Computed values

Crystal & Space group & Case & measured & Method & Remark & Result \\
\hline
GeC & P3m1 & -1.5% biaxial strain in the (0001) plane & - & r²SCAN & - & electron effective mass 0.71 electron masses \\
CsCrNb$_{2}$O$_{7}$ & Pmc2$_{1}$ & - & - & PBE+U & - & volume 15 Å³ per atom \\
zinc blende SiGe & F$\bar{4}$3m & +1.5% biaxial strain in the (001) plane & - & LDA & - & volume 21 Å³ per atom \\
SrPbO$_{3}$ & P3m1 & - & - & MACE-MPA-0 (machine-learned potential) & without LO-TO splitting & highest zone-center phonon 488 cm⁻¹ \\
IrCo$_{3}$Si$_{4}$ & R3 & -2% biaxial strain in the (0001) plane & - & PBE & - & lattice constant a 6.276 Å; lattice constant c 7.995 Å; density 8.793 g/cm³; mean distance to the nearest neighbour 2.334 Å; shortest distance from Si to its first shell of neighbours 2.325 Å; longest distance from Si to its first shell of neighbours 2.908 Å \\
In8P7As & R3 & - & - & rSCAN & doubtful: it includes the strain energy of another functional's geometry & formation energy -0.2 eV per atom \\
delta-TaN & - & - & band gap = 0 eV (NaCl type, a metal, no gap) & vdW-DF-cx & - & computed band gap 0.0 eV \\
Ga2AlAs3 & I-4m2 & +2% biaxial strain in the (001) plane & - & PET-MAD-S 1.6 (machine-learned potential) & - & energy relative to the unstrained cell 5.822 meV/atom; mean in-plane stress, positive in tension 2.011 GPa \\
TiP$_{2}$S$_{6}$ & Fdd2 & - & a = 7.44, b = 10.842, c = 21.535 Å (diffraction, on the paper's own axes) & PBEsol & - & lattice constant a 7.792 Å; lattice constant b 11.31 Å; lattice constant c 21.02 Å; density 2.167 g/cm³; mean distance to the nearest neighbour 2.072 Å \\
TiO$_{2}$ & P6$_{2}$22 & - & TiO2 (anatase, I41/amd): electron mass = 1 m_e (approximate) & mBJ & - & electron effective mass 1.41 electron masses \\
W$_{3}$MoSe$_{2}$Te$_{6}$ & Pm & +1% biaxial strain in the (001) plane & - & PBE+D3(BJ) & - & density of states within about 0.4 eV of the Fermi level 0.304 states/eV per atom; energy relative to the unstrained cell 2.217 meV/atom; mean in-plane stress, positive in tension 1.519 GPa \\
In$_{3}$GaSe$_{3}$S & - & 2D slab, -1.2% biaxial strain in its plane & - & revPBE+D3(BJ) & - & electron effective mass 0.20 electron masses \\
ZnB4Ge & Pmmm & at 3 GPa & - & PBEsol & - & lattice constant a 3.031 Å; lattice constant b 3.494 Å; lattice constant c 5.263 Å; density 5.400 g/cm³; mean distance to the nearest neighbour 1.983 Å; shortest distance from Zn to its first shell of neighbours 2.467 Å \\
TiVO$_{4}$ & Pmn2$_{1}$ & - & - & PBE & - & volume 11 Å³ per atom \\
Ti$_{3}$MoN$_{4}$ & Cmmm & - & - & LDA & doubtful: it includes the strain energy of another functional's geometry & formation energy -1.8 eV per atom \\
Sn3SiO8 & Cmmm & at 15 GPa & - & HSE06 & - & computed band gap 3.6 eV \\
CdHgSeTe & R3m & at 3 GPa & - & HSE06+D3(BJ) & - & computed band gap 0.4 eV \\
ZrSi2O6 & C222 & - & - & PBEsol & - & electron effective mass 0.62 electron masses \\
Sr$_{2}$ScS$_{3}$F & I4mm & at 3 GPa & - & PBE & - & lattice constant a 4.912 Å; lattice constant c 13.60 Å; density 3.394 g/cm³; mean distance to the nearest neighbour 2.418 Å; shortest distance from F to its first shell of neighbours 2.187 Å; longest distance from F to its first shell of neighbours 2.409 Å \\
tetragonal PbTiO$_{3}$ & - & -0.8% uniaxial strain along [001] & unstrained PbTiO3 (P4mm): volume = 12.68 Å³/atom (298 K, diffraction) & PBE & - & volume 14 Å³ per atom \\
fcc In & - & - & In (I4/mmm): volume = 26.14 Å³/atom (diffraction) & PET-OMat-S (machine-learned potential) & - & volume 28 Å³ per atom \\
CaReH$_{9}$ & P6$_{3}$/mmc & - & - & PET-OMat-S+D3(BJ) (machine-learned potential) & - & formation energy -0.3 eV per atom \\
Al$_{3}$As$_{2}$Sb & I$\bar{4}$m2 & - & - & HSE06 & - & computed smallest direct gap 1.889 eV \\
double perovskite Ba$_{2}$LiOsO$_{6}$ & - & +1.5% biaxial strain in the (111) plane & - & PBEsol & - & density of states within about 0.2 eV of the Fermi level 0.514 states/eV per atom \\